Computed values

[DD-PBE0+SOC] triclinic KVOBr3Cl (P1, no. 1): calculated Eg = 2.4 eV
[AM05] orthorhombic ordered Co5Si0.5Ge0.5 (Imm2, no. 44): magnetic moment per atom = 1.1 μ_B/atom
[GGA-PBEsol] tetragonal GaBP2 (P-4m2, no. 115): E_form = -0.2 eV/atom
[LDA] tetragonal MnCrAl (P4/nmm, no. 129): electronic density of states near the Fermi level (within about 0.2 eV) = 0.813 states/eV per atom
[PET-MAD-S 1.6 (machine-learned potential)] orthorhombic Ca2GaGe (Amm2, no. 38) (remark: without LO-TO splitting): maximum zone-center phonon frequency (no LO-TO splitting) = 210 1/cm
[r²SCAN] orthorhombic TiNb2Al9 (Fmmm, no. 69): average bond length from Nb to its 12 closest atoms = 2.823 angstrom
[PET-OMAD-S (machine-learned potential)] cubic ordered Sn0.125Si0.875C (F-43m, no. 216): Vickers hardness (empirical model) = 22.09 GPa, longitudinal acoustic velocity (polycrystalline average) = 10.09 km/s, polycrystalline shear wave velocity = 6.137 km/s, elastic Debye temperature θD = 907.8 K
[HSE] AuCd-type MoPt, [010], [001] shear strain component = +1.2%: minimum optical phonon frequency ω_min at the Γ point (imaginary modes negative) = 99.38 1/cm
[r²SCAN] tetragonal LiMgBN2 (I-4m2, no. 119): static dielectric constant ε0 = 5
[optB88-vdW] tetragonal AuCuInGaTe4 (I-4, no. 82): cell volume per atom = 32 Å³ per atom
[rev-vdW-DF2] rhombohedral indium monosulfide (R-3m, no. 166) (remark: without LO-TO splitting): maximum zone-center phonon frequency (no LO-TO splitting) = 285 1/cm; vs experimental value: InS (Pnnm): highest zone-centre phonon = 317.6 cm⁻¹ (single crystal, 300 K, Raman scattering)
[HSE] hexagonal NaBC (P-6m2, no. 187): cell volume per atom = 9 Å³ per atom